We ran DFT (PBEsol) on Sr6FeCoC8 (P-1, triclinic) and found that its density is 4.379 g/cm³, its mean distance to the nearest neighbour is 1.897 Å, its lattice constant a is 6.028 Å, its lattice constant b is 6.030 Å, its lattice constant c is 8.248 Å and its mean distance from the Sr site to its first shell of neighbours is 3.011 Å.
We ran DFT (PBEsol) on NiPt7Sn (Imm2, orthorhombic) and found that its density is 18.97 g/cm³, its mean distance to the nearest neighbour is 2.712 Å, its lattice constant a is 3.914 Å, its lattice constant b is 8.358 Å, its lattice constant c is 8.260 Å and its mean distance from the Ni site to its 12 nearest neighbours is 2.738 Å.
When InB3SbAs3 (P1, triclinic) is calculated with DFT (r2SCAN), the density is 5.658 g/cm³, the mean distance to the nearest neighbour is 2.177 Å, the lattice constant a is 6.421 Å, the lattice constant b is 7.327 Å, the lattice constant c is 7.468 Å and the mean distance from the B site to its 4 nearest neighbours is 2.203 Å.
We ran DFT (r2SCAN) on Lu3TlC (Pm-3m, cubic) and found that its density is 11.41 g/cm³, its mean distance to the nearest neighbour is 2.578 Å, its lattice constant a is 4.761 Å and its mean distance from the Lu site to its 2 nearest neighbours is 2.380 Å.
We ran r²SCAN+D3(BJ) on PbF4 (I-43m, cubic) (pressure: 2 GPa) and found that its density is 7.204 g/cm³. In the lab, PbF4 (I4/mmm) at ambient pressure shows a density of 6.7 g/cm³ (293 K).
When MnWB (P4/mbm) is calculated with DFT (PBEsol), the density is 13.21 g/cm³, the mean distance to the nearest neighbour is 2.112 Å, the lattice constant a is 5.299 Å, the lattice constant c is 4.468 Å and the mean distance from the Mn site to its 15 nearest neighbours is 2.594 Å.
We ran DFT (r2SCAN) on Zr3V3Ir2 (Pmm2, orthorhombic) and found that its density is 10.15 g/cm³, its mean distance to the nearest neighbour is 2.564 Å, its lattice constant a is 5.038 Å, its lattice constant b is 5.216 Å, its lattice constant c is 5.049 Å and its mean distance from the V site to its 14 nearest neighbours is 2.960 Å.
We ran DFT (PBEsol) on LiSmS2 (P4/mmm, tetragonal) and found that its density is 4.417 g/cm³ and its mean distance to the nearest neighbour is 2.678 Å.
We ran DFT (PBEsol) on Mg2NaAlSe4 (I-42m) and found that its density is 3.289 g/cm³, its mean distance to the nearest neighbour is 2.492 Å, its lattice constant a is 6.294 Å, its lattice constant c is 10.57 Å and its mean distance from the Na site to its 4 nearest neighbours is 2.823 Å.
When Nb3SnS5Se3 (P3m1, trigonal) is calculated with r²SCAN+rVV10, the density is 5.115 g/cm³, the mean distance to the nearest neighbour is 2.543 Å, the lattice constant a is 3.514 Å, the lattice constant c is 24.12 Å and the mean distance from the Nb site to its 6 nearest neighbours is 2.520 Å.
We ran DFT (r2SCAN) on V2NbGa2 (P4/mbm, tetragonal) and found that its density is 7.456 g/cm³, its mean distance to the nearest neighbour is 2.505 Å, its lattice constant a is 6.781 Å, its lattice constant c is 3.238 Å and its mean distance from the V site to its 6 nearest neighbours is 2.585 Å.
When Mo2Re2S7Te (Pm) is calculated with r²SCAN+D3(BJ), the density is 6.831 g/cm³, the mean distance to the nearest neighbour is 2.412 Å, the lattice constant a is 5.537 Å, the lattice constant b is 3.181 Å, the lattice constant c is 12.65 Å and the β of the conventional cell is 90.36 °.
When YCo2Si2 (I4/mmm, tetragonal) is calculated with DFT (PBEsol), the density is 6.146 g/cm³, the mean distance to the nearest neighbour is 2.394 Å, the lattice constant a is 3.831 Å, the lattice constant c is 9.680 Å and the mean distance from the Y site to its 16 nearest neighbours is 3.034 Å. In experiments on it, a = 3.888, c = 9.734 Å (powder, X-ray diffraction).
When Zr5Ru4Co (P4/mmm, tetragonal) is calculated with DFT (PBEsol), the density is 9.197 g/cm³, the mean distance to the nearest neighbour is 2.778 Å, the lattice constant a is 3.227 Å, the lattice constant c is 15.94 Å and the mean distance from the Ru site to its first shell of neighbours is 2.907 Å.
We ran DFT (PBEsol) on Hg2Mg3S4Se (I-4m2, tetragonal) and found that its density is 4.648 g/cm³, its mean distance to the nearest neighbour is 2.481 Å, its lattice constant a is 4.131 Å, its lattice constant c is 28.52 Å and its mean distance from the Mg site to its 4 nearest neighbours is 2.487 Å.
When CaMg2NiSe4 (Fmmm, orthorhombic) is calculated with hybrid DFT (HSE06), the density is 4.566 g/cm³, the mean distance to the nearest neighbour is 2.630 Å, the lattice constant a is 7.894 Å, the lattice constant b is 7.891 Å, the lattice constant c is 10.82 Å and the mean distance from the Ni site to its 6 nearest neighbours is 2.686 Å.
We ran DFT (r2SCAN) on Sb5GaP5As (Pmm2, orthorhombic) and found that its density is 4.688 g/cm³, its mean distance to the nearest neighbour is 2.572 Å, its lattice constant a is 3.837 Å, its lattice constant b is 3.857 Å, its lattice constant c is 21.75 Å and its mean distance from the Sb site to its 4 nearest neighbours is 2.706 Å.
We ran rVV10 on GaBNP (Cmm2, orthorhombic) and found that its density is 3.095 g/cm³, its mean distance to the nearest neighbour is 1.663 Å, its lattice constant a is 3.244 Å, its lattice constant b is 7.403 Å, its lattice constant c is 5.607 Å and its mean distance from the P site to its 2 nearest neighbours is 1.891 Å.
When Nb2RuAg3 (P63/mmc, hexagonal) is calculated with DFT (PBEsol), the density is 10.08 g/cm³, the mean distance to the nearest neighbour is 2.696 Å, the lattice constant a is 5.083 Å, the lattice constant c is 8.988 Å and the mean distance from the Ag site to its 12 nearest neighbours is 2.847 Å.
When SiTe3 (P4/mmm, tetragonal) is calculated with DFT (r2SCAN), the density is 5.865 g/cm³, the mean distance to the nearest neighbour is 3.073 Å, the lattice constant a is 4.346 Å, the lattice constant c is 6.158 Å and the mean distance from the Si site to its 6 nearest neighbours is 3.075 Å.
When Mn4CuTe8 (F-43m, cubic) is calculated with DFT (r2SCAN), the density is 6.233 g/cm³, the mean distance to the nearest neighbour is 2.650 Å, the lattice constant a is 11.16 Å and the mean distance from the Mn site to its 6 nearest neighbours is 2.745 Å.
We ran DFT (PBEsol) on Zn3Sn3Se2Te4 (C2/m, monoclinic) and found that its density is 6.714 g/cm³, its mean distance to the nearest neighbour is 2.815 Å, its lattice constant a is 18.05 Å, its lattice constant b is 4.141 Å, its lattice constant c is 8.332 Å and its β of the conventional cell is 104.2 °.
We ran DFT (PBEsol) on Ba3Pd2P4 (C2/m, monoclinic) and found that its density is 5.985 g/cm³, its mean distance to the nearest neighbour is 2.659 Å, its lattice constant a is 11.77 Å, its lattice constant b is 4.164 Å, its lattice constant c is 8.499 Å and its β of the conventional cell is 93.78 °.
When GeS (Amm2, orthorhombic) is calculated with r²SCAN+rVV10, the density is 4.094 g/cm³, the mean distance to the nearest neighbour is 2.396 Å, the lattice constant a is 3.581 Å, the lattice constant b is 8.815 Å, the lattice constant c is 8.072 Å and the mean distance from the Ge site to its first shell of neighbours is 2.479 Å. As measured, GeS (amorphous) has a density of 3.31 g/cm³ (red-brown form, specific gravity).